When beta-WP2(010) surface (22.4 Å thick film) is calculated with DFT (PBE), the surface energy is 1.41 J/m^2.

When V_I^0 (site 4 of 6) in trigonal ordered PbCl0.5I1.5 (P3m1) (supercell size: 36 atoms, reference: pure elements) is calculated with PET-OMat-S+D3(BJ) (machine-learned potential), the formation energy E_f is 2.55 eV.

When NiAs-type VP(10-10) surface (10.9 Å thick film) is calculated with DFT (PBE) (remark: doubtful), the net magnetization is 0.23 Bohr magnetons per atom.

When C_B (site 2 of 4) in monoclinic WCrB8 (C2/m) (12.5% C-doped) is calculated with DFT (PBE), the a-axis lattice constant is 7.435 Å, the lattice constant b is 2.910 Å, the unit cell dimension c is 7.396 Å, the mean distance between the dopant and its 4 nearest neighbours is 1.750 Å and the ΔV/V (per-atom volumes) is -1.613 %.

When Te_Sb in rhombohedral TiCoSb (R3m) ((111) biaxial strain ε∥ = -2% (ordered-cell indexing), 1 of 8 sublattice sites) is calculated with DFT (PBEsol) (remark: doubtful), the total spin moment ms of the cell is 0.441 μB and the maximum spin magnetic moment on a single atom is 0.047 μB.

We ran DFT (PBEsol) on P_Si (site 10 of 11) in orthorhombic ordered Ge0.0625Si0.9375 (Amm2) (sublattice concentration 1/30) and found that its calculated largest energy gap near the Fermi level is 0.336 eV and its calculated E_LUMO − E_HOMO is 0.000 eV.

We ran PBE+D3(BJ) on Hg_Sb in hexagonal SbVS4 (P-6m2) (sublattice concentration 1/4) (remark: doubtful) and found that its total spin moment ms of the cell is 2.411 μB.

In the lab, PtNi3 (Pm-3m) shows a = 3.646 Å (295 K). When L12 PtNi3 (Pm-3m) is calculated with DFT (PBE), the a-axis lattice constant is 3.656 Å, the mass per unit volume is 12.61 g/cm3, the average nearest-neighbor distance ⟨dNN⟩ is 2.585 Å and the separation of the closest pair of atoms is 2.585 Å.

When C substituting for N (next to 3 Mo and 3 W) in WMo3N4 (P-6m2) (1 in 16) is calculated with DFT (PBEsol), the ΔE_sub is 0.44 eV.

We ran PET-OMat-S (machine-learned potential) on L10 NiPd and found that its compression modulus is 175 GPa.

We ran HSE06@PBE on HfMoN2O2 (C2/m) and found that its calculated lowest direct bandgap is 2.349 eV.

We ran DFT (PBE) on V_Ba^0 (site 2 of 2) in orthorhombic Ba3SnTi2O9 (Cmm2) (supercell size: 30 atoms, reference: pure elements) (remark: doubtful: it includes the strain energy of another functional's geometry) and found that its formation energy E_f is 8.20 eV.